Computed values

| Compound | Symmetry | System | Method | Result | measured |
|---|---|---|---|---|---|
| tetragonal Mn<sub>2</sub>NiGaN (manganese nickel gallium nitride) | P4/mmm | +3.6% shear deformation between [001] and [100] | SevenNet-l3i5 (machine-learned potential) | energy relative to the unstrained cell 1.485 meV/atom; shear stress 1.204 GPa | - |
| tetragonal intermetallic BaZrIn<sub>6</sub> | P4/mmm | - | GGA-PBE | volume 27 Å³ per atom | - |
| trigonal ordered InP<sub>0.5</sub>Sb<sub>0.5</sub> | P3m1 | - | GGA-PBE | volume 31 Å³ per atom | - |
| monoclinic tantalum(V) oxide (Ta<sub>2</sub>O<sub>5</sub>) | Cm | - | r2SCAN meta-GGA | electron effective mass 2.28 electron masses | - |
| In2Ga4ScAlSe12 | P1 | +1.5% biaxial strain in the (010) plane, other dimensions held | GGA-PBEsol | hole mass (harmonic mean over directions) 0.738 m_e; energy relative to the unstrained cell 3.834 meV/atom; mean in-plane stress, positive in tension 1.686 GPa | - |
| orthorhombic ordered Ga<sub>0.5</sub>Al<sub>0.5</sub>P<sub>0.75</sub>As<sub>0.25</sub> | Amm2 | - | HSE06@PBE | computed band gap 2.0 eV | - |
| cubic SnZn<sub>3</sub>Hf<sub>4</sub>O<sub>12</sub> (tin zinc hafnium oxide) | Im-3 | - | GGA-PBEsol | hole mass (harmonic mean over directions) 5.491 m_e; shear modulus (Hill average) 86.26 GPa; Young's modulus (Hill average) 226.8 GPa; elastic constant C11 365.9 GPa; elastic constant C12 123.5 GPa | - |
| rhombohedral KNbO3 | R3m | - | PET-OMat-S (machine-learned potential) | volume 14 Å³ per atom | KNbO3 (P4mm): volume 12.98 Å³/atom (diffraction) |